1. Ga2Al3P3Sb2 in Imm2, Ga_P^× (next to 4 Al), periodic cell with 30 atoms: PBEsol (remark: doubtful: it relaxed to a cell whose proportions differ from the given one's by over 8%) net spin moment of the cell 0.333 μB, largest spin moment on one atom 0.052 μB
2. CaMoSiO5 in C2/c, V_O^× (site 2 of 3), periodic cell with 32 atoms: LDA (remark: doubtful: the moment doesn't fit the electron count, so bands are partly filled on this k-mesh) net spin moment of the cell 7.181 μB, largest spin moment on one atom 1.469 μB
3. ZrSiO4 in I41/amd, Cd_Si, 1 out of 6: PBEsol net spin moment of the cell 1.999 μB, largest spin moment on one atom 0.386 μB
4. Bi2Fe4O9 in Pmc21: r²SCAN net spin moment of the cell 40 μB, largest spin moment on one atom 4.079 μB; vs experiment: Bi2Fe4O9 (Pbam): ordered moment 3.73 μB (single crystal, for Fe, 15 K, single-crystal neutron diffraction)
5. Ba2Lu2O5 in P4/mmm, Cl substituting for O (6-fold site), 1 in 20: r²SCAN+rVV10 (remark: doubtful) net spin moment of the cell 0.111 μB, largest spin moment on one atom 0.005 μB
6. Cs4Cl3Br in I4/mmm, neutral Cl vacancy (site 1 of 2), 32-atom cell: HLE16 net spin moment of the cell 1.015 μB, largest spin moment on one atom 0.014 μB
7. HfV2O6 in C2/m, Fe substituting for V, 1 in 6: PBEsol (remark: doubtful: the moment doesn't fit the electron count, so bands are partly filled on this k-mesh) net spin moment of the cell 8.454 μB, largest spin moment on one atom 3.460 μB
8. MgCd4Te5 in R3m, Bi_Te (site 4 of 5), 1 out of 20: PBEsol+D3(BJ) (remark: doubtful: the moment doesn't fit the electron count, so bands are partly filled on this k-mesh) net spin moment of the cell 0.553 μB, largest spin moment on one atom 0.105 μB